Compound	Symmetry	System	measured	Method	Remark	Result
Heusler Ni$_2$VGa	-	-	a = 5.806 Å (diffraction)	r²SCAN	the lattice has imaginary phonons at 295 K in one or more functionals	a 5.741 Å
dissociation of adsorbed MoO(OH)Br$_2$ into MoO$_2$Br$_2$* and H* on Si-terminated Mo$_3$Si(110)	-	-	-	rev-vdW-DF2	this method missed its lab check	energy barrier for the surface reaction from the adsorbed initial state 1.20 eV
thermal ALD of MoSi$_2$ with MoF$_6$ precursor followed by SiH$_4$ co-reactant on MoSi$_2$(10-11) (hexagonal phase, Si termination)	-	doses: 10 Pa for 2 s then 100 Pa for 10 s, with 5 s purges	-	a mean-field microkinetic model on r2SCAN+rVV10//rev-vdW-DF2 (worse than guessing on published processes)	this model missed its lab check; some by-products' volatility is assumed; saturation is unsure, as dense layers rebuild the surface; self-limited growth; the amount may depend on the film's assumed reach	net areal density of Mo atoms added per cycle at 300 °C 8.0 atoms/nm²; net areal density of Si atoms added per cycle at 300 °C 16 atoms/nm²; net areal density of Mo atoms added per cycle at 400 °C 12 atoms/nm²; net areal density of Si atoms added per cycle at 400 °C 24 atoms/nm²
β-Si$_3$N$_4$(0001) surface terminated with 6.0 NH$_2$ and 6.0 NH per nm²	-	band of the scissor of NH2 bonded to Si (one mode per cell) at the reacting site before the step N-HfCl3* + NH3 → N-HfCl2(NH2)* + HCl (earlier: HfCl4 binds at N-H and loses Cl as HCl), in-plane cell area of 1.5 nm²	-	GGA-PBEsol	not checked against measurements	per-cell infrared absorption intensity for light polarized normal to the surface 24 km/mol
gaseous Si(CH2Ph)Cl3	-	name: (benzyl)trichlorosilane	-	ωB97M-V//ωB97X-D3(BJ)	not checked against measurements	VIE 8.90 eV; ionization energy (adiabatic) 8.61 eV; E(neutral) − E(anion) at the anion's equilibrium geometry 2.59 eV
a-GaZnO (Ga:Zn = 1:2)	-	O atom (bonded to 2 Ga and 1 Zn; 3.32 Å from the defect) at an O vacancy (charge +2; the missing O was bonded to 2 Ga and 2 Zn; nearest metals Zn at 1.6 Å, Zn at 2.1 Å, Ga at 2.4 Å, Ga at 2.9 Å and Zn at 3.1 Å)	-	LAK on r2SCAN geometries	such values missed their lab check; a learned potential made the glass; includes a lasting rearrangement of the glass	oxygen-17 quadrupolar coupling C_Q 5.38 MHz
the gas-phase reaction [Y(NMe2)3]2 → 2 Y(NMe2)3	-	-	-	r2SCAN-D4//PBE0-D3(BJ)	not checked against measurements	enthalpy of dissociation at 298 K 239.9 kJ mol⁻¹
noncrystalline SiO$_2$ with a mixed termination of Me3SiO (2.1 per nm²) and OH (2.1 per nm²)	-	etch step (*O)3Si(OSi(CH3)3) + HCl(g) → (*O)2SiCl(OSi(CH3)3) + *OH (HCl breaking the Si-O back bond), at the Si atom initially coordinated to four O atoms at 1.59, 1.61, 1.65 and 1.65 Å, breaking the 1.65 Å bond, 1.45 nm² supercell	-	transition-state theory on HSE06-D3(BJ)//r2SCAN+rVV10	r2SCAN+rVV10 missed its lab check on barriers; one patch of a glass that a learned potential made; one site of one small amorphous model	log₁₀[r(1 Torr, 25 °C)/s⁻¹] for reaction from the gas phase (r per free site) -20.3; log₁₀[r(1 Torr, 250 °C)/s⁻¹] for reaction from the gas phase (r per free site) -10.5; log₁₀[r(1 Torr, 600 °C)/s⁻¹] for reaction from the gas phase (r per free site) -5.3; log10(k/s⁻¹) for barrier crossing from the adsorbed state at 25 °C -16.1; log10(k/s⁻¹) for barrier crossing from the adsorbed state at 250 °C -4.0; log10(k/s⁻¹) for barrier crossing from the adsorbed state at 600 °C 2.4
cubic diamond (C)	-	point defect Ge$_\text{i}$, most stable configuration on the diffusion path	-	HSE	a rival form or path lies close; the same calculation in r2SCAN missed its lab check	minimum principal component of the elastic dipole tensor, charge state +2, Fermi level at the valence band maximum (positive for expansion) 42.5 eV; intermediate principal value of the elastic dipole tensor (positive = expansive) for charge state +2, Fermi level at the VBM 54.4 eV; largest eigenvalue of the defect force-dipole tensor at charge +2, with the Fermi level at the valence band edge (positive when the defect expands the lattice) 85.7 eV
gas-phase dissociative ionization e⁻ + GaCl2(NMe2) → GaCl2⁺ + NMe2 + 2 e⁻	-	-	-	r2SCAN-D4//ωB97X-D3(BJ)	not checked against measurements	minimum energy thermochemically required for the reaction at 0 K 11.17 eV
clean Mo(110)	-	(dimethylamino)dimethyl(3,3,3-trifluoropropyl)silane adsorbed, A = 1.12 nm², P = 10 Pa	-	transition-state theory on optB88-vdW//r2SCAN+rVV10	not checked against measurements	base-10 logarithm of the equilibrium fractional coverage of the intact adsorbate at 250 °C, without reactions -3.1
amorphous TiO$_2$ surface bearing 4.1 OH groups per nm²	-	reaction O-H* + Hf(NMe2)4 → O-Hf(NMe2)3* + HNMe2 (Hf(NMe2)4 = tetrakis(dimethylamido)hafnium) at a full inhibitor layer of 3-hexyne (bound by hexyne + H* → C6H11*; 2.7 per nm²), A = 1.46 nm², P = 10 Pa	-	transition-state theory on optB88-vdW//r2SCAN+rVV10	not checked against measurements; an unconfirmed saddle; one patch of a glass that a learned potential made; with estimated vibrations	log10 of the net turnover frequency in s⁻¹ at 150 °C, neglecting competing reactions -7.7; log10 of the net turnover frequency in s⁻¹ at 250 °C, neglecting competing reactions -7.5; log10 of the net turnover frequency in s⁻¹ at 350 °C, neglecting competing reactions -7.3
hydrogenated amorphous silicon carbide (SiC:H) with 42% H (modelled as Si40C44H60)	-	one H2O molecule, at one cell's bottleneck, centred 1.59 Å from the nearest atom of the undisturbed glass, closest contact H to H 1.77 Å, at the transition state	-	r2SCAN+rVV10	the glass is a bond-switching model; what the saddle joins is unconfirmed; the barrier is only a lower bound for its path; a lower path may be missing	rigid-host harmonic frequency ω of guest mode 7 (in descending order of frequency) 210 cm-1
PtF$_6$_ads + SiH$_3$_ads → PtF$_5$_ads + SiH$_3$F_ads over PtSi(011) with Si termination (cell axes b < a < c)	-	-	-	optB88-vdW//rev-vdW-DF2	the same calculation in rev-vdW-DF2 missed its lab check; no saddle, as the path falls straight to the products; further bonds break past the saddle	E$_a$ along the proposed path (from separately adsorbed reactants) 0.47 eV
the reaction SiCl4* → SiCl3* + Cl* on Si-terminated Mo5Si3(110)	-	-	-	optB88-vdW//rev-vdW-DF2	the same calculation in rev-vdW-DF2 missed its lab check	energy barrier for the surface reaction from the adsorbed initial state 0.58 eV; transition-state energy relative to the gas-phase reactant 0.07 eV
the reaction CH3NC* → CH2NC* + H* on Al/Co-terminated CoAl(110)	-	-	-	optB88-vdW//rev-vdW-DF2	the same calculation in rev-vdW-DF2 missed its lab check	energy barrier for the surface reaction from the adsorbed initial state 1.20 eV
wurtzite ZnO	P6$_3$mc	point defect H$_\text{O}$, charge +1, defect conc. 1E20 cm-3, w/o free-carrier scattering	-	HSE06 (partly with r2SCAN force constants) + T-matrix and Boltzmann transport	the same calculation in r2SCAN missed its lab check on dopants that give free carriers; the defect's scattering is probably a little low; rough, as an atom is too loosely held to be harmonic	phonon thermal conductivity normal to the c-axis at 300 K 29.0 W/mK; κ$_{ph}$(300 K) along c 28.8 W/mK
non-crystalline silicon oxycarbide containing 9 atom % C but no H (simulation cell Si$_{42}$C$_{10}$O$_{64}$)	-	one CO molecule, site of lowest insertion energy in one supercell, nearest atom of the unperturbed glass 3.07 Å from its center, tightest contact C–O 2.94 Å	-	r2SCAN+rVV10	not checked against measurements; the glass is a bond-switching model; for the intact gas, which may also react with the glass	E$_{sol}$ (vs. free gas, < 0 if bound) -0.33 eV; zero-point correction to the dissolution energy 0.03 eV
MgO	Fm-3m	Na on Mg's site, charge -1	-	r²SCAN	-	Na-O bond length (6 nearest O atoms) 2.21 Å; Na–O bond-stretching force constant (6 nearest O neighbours) 2.8 eV/Å²
gas-phase protolysis Cu(iPr-amd) + CH3OH → Cu(CH3O) + HiPr-amd	-	HiPr-amd: N,N'-diisopropylacetamidine, iPr-amd: N,N'-diisopropylacetamidinate	-	transition-state theory with Eckart tunneling on PW6B95-D3(BJ)//ωB97X-D3(BJ)	the same calculation in ωB97M-V missed its lab check on rates; in ωB97M-V at 300 °C it's limited by the products' separation, so only an upper bound; overstated, as the saddle lies below the reactants; the pair may be trapped as a complex	log₁₀[k$_∞$(100 °C)/(cm³ molec⁻¹ s⁻¹)] -17.3; log₁₀[k$_∞$(200 °C)/(cm³ molec⁻¹ s⁻¹)] -15.4; log₁₀[k$_∞$(300 °C)/(cm³ molec⁻¹ s⁻¹)] -14.2; log₁₀[k$_∞$(400 °C)/(cm³ molec⁻¹ s⁻¹)] -13.3
gaseous GeS	-	name: germanium monosulfide	-	ωB97X-D3(BJ)	-	germanium–sulfur distance 1.998 Å
TaTe4	P4/mcc	r2SCAN structure	-	PBEsol + Boltzmann transport with a constant relaxation time	the same calculation in r2SCAN missed its lab check on Hall coefficients for a constant mean free path; without dispersion, so weakly bound layers or chains may lie too far apart; so anisotropic that a polycrystal's value can lie far from the mean	low-field ordinary Hall constant at 295 K for a field applied along the a direction (positive if hole-like) -6.65 ×10⁻¹⁰ m³/C; low-field ordinary Hall coefficient R$_H$ at 295 K for B ∥ c -35.6 ×10⁻¹⁰ m³/C; orientation-averaged normal Hall coefficient at 295 K (low field, negative for n-type conduction) -16.3 ×10⁻¹⁰ m³/C
4H-SiC	-	point defect Zn$_\text{Si}$, 4H polytype, charge 0, spin 1, on the hexagonal site of Si, about Cs symmetry, nucleus: Si with 4 C at 1.85 to 1.89 Å, 1.85 Å from the atom with the most spin, mean of 2 alike	-	DD-PBE0 on HSE06 geometries	the isotropic part lacks core polarization	isotropic part of the ²⁹Si hyperfine tensor 9.42 MHz; anisotropic HF interaction constant b for ²⁹Si (defined by A∥ = a + 2b) -0.43 MHz
InGaZnO$_4$ (amorphous, low density, 5.24 g/cm³)	-	O atom (bonded to 2 In and 1 Ga; 3.67 Å from the defect) at an O vacancy holding one H (charge +1; as H on metal; the missing O was bonded to 1 Ga and 2 Zn; nearest metals Ga at 1.6 Å, Zn at 2.0 Å, Zn at 2.1 Å, Zn at 3.4 Å and Ga at 3.6 Å)	-	HSE06 on r2SCAN geometries	such values missed their lab check; a learned potential made the glass	oxygen-17 quadrupolar coupling C_Q 4.26 MHz
interstitial H near the interface of pseudomorphic Si0.5Ge0.5 on Si(001)	-	7.4 Å into the Si0.5Ge0.5 from interface 1, bonded to 1 Ge + 1 Si at charge +1, bonded to 1 Si at charge -1	-	HSE	one site in one model	total spin moment in charge state -1 0.00 μB; nearest-neighbor distance of the H atom, to Si, charge state -1 1.645 Å; atomic charge of H in the intrinsic atomic orbital basis, charge state -1 -0.22 e
two-atom system of uncharged Mg and Pd in free space	-	zero of energy at infinitely separated atoms, lowest electronic state obtained	-	scalar-relativistic LDA	not checked against measurements	two-body interaction energy at 0.2 Å separation 10045.7 eV; two-body interaction energy at 0.25 Å separation 6159.4 eV; two-body interaction energy at 0.3 Å separation 4033.7 eV; two-body interaction energy at 0.35 Å separation 2797.7 eV; two-body interaction energy at 0.4 Å separation 2009.0 eV; two-body interaction energy at 0.45 Å separation 1448.9 eV
F⁻ formation from gas-phase SbFBr$_2$⁻ by neutral loss of SbBr$_2$	-	-	-	ωB97M-V//ωB97X-D3(BJ)	not checked against measurements	0 K dissociation energy 3.08 eV
amorphous In-Zn oxide (In:Zn = 1:3)	-	O atom (neighbours Zn at 1.95 Å (which has 3 O), Zn at 1.98 Å (4 O), Zn at 2.10 Å (3 O), In at 2.22 Å (6 O), Zn at 2.41 Å (4 O); 2.23 Å from the defect) at an O vacancy holding one H (charge -1; as H on metal; the missing O was bonded to 4 Zn; nearest metals Zn at 1.3 Å, Zn at 1.7 Å, Zn at 1.7 Å, Zn at 2.8 Å and In at 3.3 Å)	-	r²SCAN	not checked against measurements; a learned potential made the glass; it may ionize in a larger cell; metals trap two of the electrons, and in HSE06 such forms are almost never as stable as charge +1; includes a lasting rearrangement of the glass; without the cell's charged background, about 0.2 eV higher per unit of positive charge; with the core hole its sign may differ	O 1s binding energy shift in the initial-state approximation, relative to the O mean in the pristine film -0.22 eV; initial-state contribution to the O 1s binding energy shift, referenced to the same atom with no defect present -0.45 eV
F_O in amorphous In-Ga-Zn-O (In:Ga:Zn = 10:1:1)	-	O site originally coordinated by Zn (2.03 Å) and three In (2.13, 2.16, 2.37 Å), E$_F$ at the CBM, referenced to ½F$_2$ and ½O$_2$	-	HSE	a learned potential made the glass; not checked against measurements; one site in one model	ΔE$_f$ (charge +1) -1.32 eV; ΔE$_f$ (charge -1) 0.02 eV
dissociative ionization of gaseous GeHFCl into GeFCl + H⁺ + 2 e⁻ by electron impact	-	-	-	ωB97M-V//ωB97X-D3(BJ)	not checked against measurements	minimum energy thermochemically required for the reaction at 0 K 14.54 eV
HfAuGa	P-6m2	r2SCAN structure	-	LAK + Boltzmann transport with a constant mean free path	the same calculation in r2SCAN missed its lab check; the mean Hall coefficient's sign depends on the scattering that is assumed	low-field ordinary Hall constant at 295 K for a field applied along the a direction (positive if hole-like) -20.1 ×10⁻¹⁰ m³/C; low-field ordinary Hall coefficient R$_H$ at 295 K for B ∥ c 23.2 ×10⁻¹⁰ m³/C; orientation-averaged normal Hall coefficient at 295 K (low field, negative for n-type conduction) -5.69 ×10⁻¹⁰ m³/C
C monomer on Co(0001)	-	-	-	RPBE	not checked against measurements	E$_{ads}$ (vs. isolated atom, negative = bound) -6.368 eV